DFT results

In experiments on unstrained TiS (P63/mmc), the volume is 15.18 Å³/atom (diffraction). According to HSE06, TiS in P6_3/mmc (-2.4% uniaxial deformation along [1-100]) has a volume of 14.3 Å³/atom. According to HSE06, SrCuSi in P6_3/mmc has a volume of 23.0 Å³/atom. In experiments on Sr2CuO2Br (R-3m), the volume is 22.21 Å³/atom (diffraction). At the r²SCAN level, Sr2CuO2Br in R-3m shows a volume of 22.3 Å³/atom. At the r2SCAN+rVV10 level, Lu2CrAuC in P4/mmm (at 4 GPa) shows a volume of 17.1 Å³/atom. At the HSE06 level, BaMgAu2Sn in I-4m2 shows a volume of 25.7 Å³/atom. At the r²SCAN level, YIn2Cu3O6 in C2/m shows a volume of 14.2 Å³/atom. As measured, BaTiO3 (Amm2) has a volume of 12.87 Å³/atom (diffraction). According to rigid-ion Morse (force field), orthorhombic BaTiO3 (remark: doubtful) has a volume of 12.8 Å³/atom. According to PBEsol, RuNi2Ag in R-3m has a volume of 12.8 Å³/atom. At the PBEsol level, LiF3 in R-3m (remark: doubtful: two programs disagree under PBEsol) shows a volume of 10.6 Å³/atom. According to HSE06, BaAgCu in P-6m2 has a volume of 28.4 Å³/atom. According to PET-OMat-S (machine-learned potential), Mg2CdS3 in Cc has a volume of 24.1 Å³/atom. At the r²SCAN level, LiIrAs2O6 in R3 (remark: doubtful: two programs disagree under PBEsol) shows a volume of 12.3 Å³/atom.